FeSi-type manganese monosilicide, +2.25% biaxial strain in the (001) plane by GGA-PBEsol → volume 11.5 Å3/atom [experimental value: unstrained MnSi (P213): volume = 11.82 Å³/atom (diffraction)]
CaMg5La4 [P2/m] by r²SCAN → volume 30.7 Å3/atom
Pb3Hg2SeTe4 [R-3m] by LDA → volume 28.8 Å3/atom
Ti4PtS5Se5 [P3m1] by r²SCAN+rVV10 → volume 20.7 Å3/atom